Computed values

Compound & Space group & System & experimental value & Theory & Mean atomic volume [A^3/atom] \\
\hline
InBi (indium monobismuthide) & R$\bar{3}$m & - & InBi (P4/nmm): volume = 29.88 Å³/atom (diffraction) & PET-OMat-S (machine-learned potential) & 30.5 \\
Al4PAs3 & Pmm2 & - & - & DFT-PBE & 22.9 \\
rock-salt SrS & Fm-3m & +1.2% biaxial strain in the (110) plane & unstrained SrS (Fm-3m): volume = 27.26 Å³/atom (diffraction) & PBE+D3 & 28.1 \\
C14 Laves phase NbFe2 & P63/mmc & no spin & - & DFT-r2SCAN & 12.5 \\
ordered Ge$_{0.25}$Si$_{0.75}$O$_2$ & P312 & - & - & rigid-ion Morse (force field) & 17.6 \\
NiAl$_3$ & Pm$\bar{3}$m & - & - & MACE-MPA-0 (machine-learned potential) & 13.8 \\
YbSi & Cmcm & +1.6% uniaxial strain along [100] & - & r2SCAN+D3(BJ) & 22.6 \\
Bi$_4$FeMg$_3$Sr$_3$ & P6$_3$mc & - & - & DFT-PBE & 31.6 \\
WS$_2$ (tungsten(IV) sulfide) & P6$_3$/mmc & under uniaxial strain of +3% in the [1$\bar{1}$00] direction & unstrained WS2 (P63/mmc): volume = 17.68 Å³/atom (diffraction) & DFT (LDA) & 17.2 \\
ordered Sc$_{0.5}$Ga$_{0.5}$N & C2/m & - & - & PET-OMat-S (machine-learned potential) & 10.8 \\
ordered Sn$_{0.3}$Ge$_{0.3}$Si$_{0.4}$ & Imm2 & - & - & DFT-PBE & 25.7 \\
WSiC2 & I-42d & - & - & MACE-MPA-0 (machine-learned potential) & 11.7 \\
BiInAg & Imm2 & under uniaxial strain of -2% in the [010] direction & - & PBE+D3(BJ) & 24.3 \\
tetragonal pentamolybdenum trisilicide & - & (001) plane strained biaxially by +1% & unstrained Mo5Si3 (I4/mcm): volume = 14.17 Å³/atom (diffraction) & MACE-MPA-0 (machine-learned potential) & 14.4 \\
ZnCd$_3$Te$_2$Se$_2$ & Pm & (001) plane strained biaxially by -2.25% & - & PBE+D4 & 29.6 \\
Co$_6$TaTi & P4/mmm & under uniaxial strain of -2% in the [100] direction & - & PET-OMat-S (machine-learned potential) & 11.7 \\
MgTa & Pm$\bar{3}$m & - & - & DFT-PBE & 18.6 \\
Hf2Ni3Si4 & Cmce & - & - & optB88-vdW & 13.7 \\
RuWO$_4$ & Cmmm & (010) plane strained biaxially by +2% & - & PET-MAD-S 1.6 (machine-learned potential) & 11.2 \\
TaW & Cmmm & - & - & DFT-PBE & 16.9 \\
PtZrSi & Pnma & - & volume = 16.17 Å³/atom (295 K, diffraction) & DFT-PBEsol & 16.1 \\
rock-salt ScN & Fm-3m & +1% uniaxial strain along [001] & unstrained ScN (Fm-3m): volume = 11.39 Å³/atom (diffraction) & WC & 11.2 \\
SiGe & P63/mmc & - & - & GFN1-xTB (tight binding) & 18.6 \\
Hf$_3$Si$_3$N$_8$ & Pm & - & - & WC & 13.4 \\